GeSi7 (Cmm2), at 4.5 GPa
functional: PBE
computed min. direct gap: 0.262 eV

tetragonal chromium(III) vanadate (#113), -2.4% (100) biaxial strain
functional: PBE
c lattice constant: 5.612 Å
mass density: 4.747 g/cm^3
average distance from each atom to its closest neighbor: 1.877 Å
smallest first-neighbour distance of chromium: 1.918 Å
longest Cr–neighbour distance in the first coordination sphere: 1.938 Å
ε⊥ (normal to the (100) plane): 2.864 %

rhombohedral BaGeF2I2 (#166)
functional: rev-vdW-DF2
E_form: -1.73 eV/atom

indium(II) sulfide, ultrathin sheet, uniaxial strain εyy = +1.6%, y in-plane and ⊥ shortest lattice vector
functional: PBEsol
average distance from each atom to its closest neighbor: 2.520 Å
thickness excluding van der Waals radii: 5.133 Å
smallest first-neighbour distance of sulfur: 2.520 Å
longest S–neighbour distance in the first coordination sphere: 2.528 Å
transverse in-plane strain ε_trans: -0.444 %

tetragonal PbGeSSe (#123)
functional: SevenNet-l3i5 (machine-learned potential)
cell volume per atom: 25.5 Å^3/atom

orthorhombic RuCoNi2Si8 (#65), +2.25% (001) biaxial strain
functional: PET-OMat-S (machine-learned potential)
strain-induced change in total energy: 7.437 meV/atom
average of the two in-plane principal stresses (tension taken as positive): 3.636 GPa

rhombohedral In5Sn (#155), +2% equibiaxial strain in (0001), other strain components zero
functional: PBEsol
average distance from each atom to its closest neighbor: 3.297 Å
smallest first-neighbour distance of indium: 3.293 Å
longest In–neighbour distance in the first coordination sphere: 3.424 Å

trigonal VSnSe2S2 (#156), -1.5% [1-100] uniaxial strain
functional: PBE+D3(BJ)
density of states N(E) averaged over approximately EF ± 0.2 eV: 0.360 states/eV per atom
spin polarisation near the Fermi level: 74.50 %
maximum spin magnetic moment on a single atom: 1.160 Bohr magnetons
strain-induced change in total energy: 1.388 meV/atom
σ_uniaxial (tensile > 0): -1.391 GPa

K2WO4 (C2/m), +1.6% biaxial strain in the (001) plane, other dimensions held
functional: PBE0@PBE
computed min. direct gap: 7.104 eV

trigonal cadmium metaarsenate (#162)
functional: HSE06+D3(BJ)
computed E_gap: 3.97 eV

orthorhombic Y3TaO7 (#67)
functional: MACE-MPA-0 (machine-learned potential)
total energy with respect to the C2221 structure: 258.5 meV/atom

trigonal RuCo2Si6 (#164)
functional: LDA
density of states N(E) averaged over approximately EF ± 0.2 eV: 0.372 states/eV per atom

CoNi3Ge2Si2 (P4mm)
functional: SevenNet-0 (machine-learned potential)
cell volume per atom: 12.4 Å^3/atom

ZrMo2ReS8 (P3m1)
functional: PBE+D3(BJ)
total magnetic moment per atom: 0.04 Bohr magnetons per atom

AuGa3 (Pm-3n), at 2.5 GPa
functional: r²SCAN
a-axis lattice constant: 5.152 Å
mass density: 9.862 g/cm^3
average distance from each atom to its closest neighbor: 2.652 Å
smallest first-neighbour distance of gold: 2.880 Å
longest Au–neighbour distance in the first coordination sphere: 2.880 Å
(V − V0)/V0: -3.142 %

monoclinic Au2CuInSn4 (#10), +2.25% [100] uniaxial strain
functional: r²SCAN+D3(BJ)
density of states N(E) averaged over approximately EF ± 0.2 eV: 0.408 states/eV per atom

CsCl-type MgAu
functional: PBEsol
density of states N(E) averaged over approximately EF ± 0.2 eV: 0.271 states/eV per atom
Fermi-surface average of vF: 13.05 10⁵ m/s
directionally averaged bare plasma frequency: 8.836 eV
direction-averaged ρλ: 8.734 10⁻¹⁶ Ω m²

trigonal platinum disulphide (#164)
functional: r²SCAN+rVV10
remark: doubtful: it relaxed to a cell whose proportions differ from the given one's by over 8%; without LO-TO splitting
maximum zone-center phonon frequency (no LO-TO splitting): 344 1/cm
measured: PtS2 (P-3m1): highest zone-centre phonon 343 cm⁻¹ (film, Raman)

orthorhombic CdAgCu (#74)
functional: PET-MAD-S 1.6 (machine-learned potential)
E_form: 0.06 eV/atom

SnSTe, ultrathin sheet, cell parameters taken from MoSTe
functional: revPBE+SOC
density of states N(E) averaged over approximately EF ± 0.2 eV: 0.614 states/eV per atom

rhombohedral KNbSe3 (#160)
functional: PBE
computed E_gap: 0.15 eV

NbVC (P3m1), +4.5% biaxial strain in the (11-20) plane, other dimensions held
functional: MACE-MPA-0 (machine-learned potential)
strain-induced change in total energy: 70.97 meV/atom
average of the two in-plane principal stresses (tension taken as positive): 17.41 GPa

rhombohedral Zr3O (#155), -2% [11-20] uniaxial strain
functional: LDA
a-axis lattice constant: 5.555 Å
c lattice constant: 30.82 Å
mass density: 7.115 g/cm^3
average distance from each atom to its closest neighbor: 2.216 Å
smallest first-neighbour distance of zirconium: 2.206 Å
longest Zr–neighbour distance in the first coordination sphere: 2.246 Å

W3AgS3 (P63/m)
functional: PBE
computed E_gap: 0.00 eV

CsRbYTlCl6 (F-43m)
functional: PBE0
computed min. direct gap: 5.675 eV

γ-Nb4N3 (I4/mmm), +3% biaxial strain in the (001) plane
functional: r²SCAN+rVV10
computed E_gap: 0.00 eV
measured: unstrained NbN0.75 (alloy): band gap 0 eV (metallic, no gap)

germanium(II) selenide, ultrathin sheet
functional: r²SCAN
valence band maximum below the vacuum level: 4.29 eV

tetragonal InAl2Bi3 (#119)
functional: PET-MAD-S 1.6+D3(BJ) (machine-learned potential)
C44: 30.10 GPa
Hill-averaged Poisson ratio: 0.282
polycrystalline longitudinal sound velocity: 3.360 km s⁻¹
speed of sound (shear waves, polycrystal): 1.851 km s⁻¹
Debye temperature ΘD from the average sound velocity: 190.1 K

fcc iridium (#225)
functional: PBEsol
C44: 282.4 GPa
Hill-averaged Poisson ratio: 0.243
polycrystalline longitudinal sound velocity: 5.614 km s⁻¹
speed of sound (shear waves, polycrystal): 3.271 km s⁻¹
measured: C44 256 GPa (fcc, 298 K), Poisson's ratio 0.26, longitudinal speed of sound 5.38 km/s (298 K), transverse speed of sound 3.14 km/s (cubic, 0 K)

hexagonal AuAg2Bi (#187)
functional: PBEsol
lowest zone-center optical phonon frequency (negative if imaginary): 31.39 1/cm

rutile SnO2 (P42/mnm), +1.2% biaxial strain in the (110) plane
functional: r²SCAN+D3(BJ)
lowest zone-center optical phonon frequency (negative if imaginary): 126.3 1/cm

KLaNb2O6 (P4/mmm)
functional: PBEsol
density of states N(E) averaged over approximately EF ± 0.2 eV: 0.271 states/eV per atom